DFT results

Q: What does SevenNet-l3i5+D3(BJ) (machine-learned potential) give for 3R-molybdenum disulfide (-1.5% biaxial strain in the (0001) plane) (remark: without LO-TO splitting)?
A: The top zone-centre optical mode is 463 cm^-1.
As measured, unstrained MoS2 (P63/mmc) has a highest zone-centre phonon of 470 cm⁻¹ (300 K, infrared reflectivity).

Q: What does r²SCAN give for Zn2HfSnO6 in R3 (-1.5% uniaxial strain along [0001])?
A: The calculated minimum vertical band gap is 3.148 eV.